* Pt4S3Se4Te (space group Pm): rev-vdW-DF2 ΔHf -0.19 eV/atom
* TiS (space group P-6m2): BLYP (remark: doubtful: it includes the strain energy of another functional's geometry) ΔHf -1.31 eV/atom; vs lab value: TiS (P63/mmc): formation enthalpy = -269.8 kJ/mol (thermochemical tables of Kubaschewski et al.)
* Ca2SiCO6 (space group R32): DFT-PBE ΔHf -2.50 eV/atom
* Gd2NdRhGa10 (space group Pmmm): PBE+U ΔHf -0.56 eV/atom
* cadmium metastannate (space group C2/m): optB86b-vdW (remark: doubtful: it includes the strain energy of another functional's geometry) ΔHf -1.52 eV/atom
* KAlSnO4 (space group P31c): MACE-MPA-0 (machine-learned potential) ΔHf -2.25 eV/atom
* NaRhGe3 (space group I4mm): LAK (remark: doubtful: it includes the strain energy of another functional's geometry) ΔHf -0.14 eV/atom
* tetragonal titanium dihydride: DFT-r2SCAN ΔHf -0.55 eV/atom; vs lab value: formation enthalpy = -144.3 kJ/mol (298.15 K)
* YMn6Sn4Ge2 (space group P6/mmm): optB86b-vdW (remark: doubtful: it includes the strain energy of another functional's geometry) ΔHf -0.24 eV/atom
* PbZnTe2 (space group R-3m): DFT-PBE ΔHf -0.26 eV/atom
* TiMoN2 (space group R-3m): SevenNet-0 (machine-learned potential) ΔHf -1.07 eV/atom
* LiSi2N3 (space group Cmc21): revPBE (remark: doubtful: it includes the strain energy of another functional's geometry) ΔHf -1.02 eV/atom
* LiPtAgGa (space group F-43m): DFT-PBEsol ΔHf -0.43 eV/atom
* CoAg3 (space group Pmmm): MACE-MPA-0 (machine-learned potential) ΔHf 0.31 eV/atom
* InAlO3 (space group R3): SevenNet-0 (machine-learned potential) ΔHf -2.19 eV/atom
* L10 NbIr: PET-MAD-S 1.6 (machine-learned potential) ΔHf -0.58 eV/atom
* Mg2Zn4S3Te3 (space group P3m1): PET-OMat-S (machine-learned potential) ΔHf -0.79 eV/atom
* BaCaSn2O6 (space group P4/mmm): DFT-PBEsol (remark: doubtful: it includes the strain energy of another functional's geometry) ΔHf -2.27 eV/atom
* LaYV2O6 (space group Pmn2_1): DFT-PBEsol ΔHf -3.04 eV/atom
* HfMoN2 (space group P-6m2): DFT-PBE (remark: doubtful) ΔHf -0.78 eV/atom
* InGa5P6 (space group P3m1): DFT-PBEsol ΔHf -0.35 eV/atom
* FeCo3Cr2O8 (space group Cm): PBE+U ΔHf -1.58 eV/atom
* InAlPSb (space group P3m1): DFT-r2SCAN ΔHf -0.26 eV/atom
* Ga2Al3P4As (space group R3m): DFT (LDA) (remark: doubtful: it includes the strain energy of another functional's geometry) ΔHf -0.49 eV/atom